ErVO4 (I41/a): theory against experiment

Lattice constant a: calculated: PBEsol 4.992 Å | lab: 5.003 Å (scheelite, high-pressure form)
Bulk modulus: calculated: PBE 147 GPa; r2SCAN 166 GPa; r2SCAN+rVV10 171 GPa | lab: 158 GPa (high-pressure powder XRD in methanol-ethanol); 146 GPa (single crystal, single-crystal XRD in helium)
Lattice constant c: calculated: PBEsol 11.02 Å | lab: 11.143 Å (X-ray diffraction)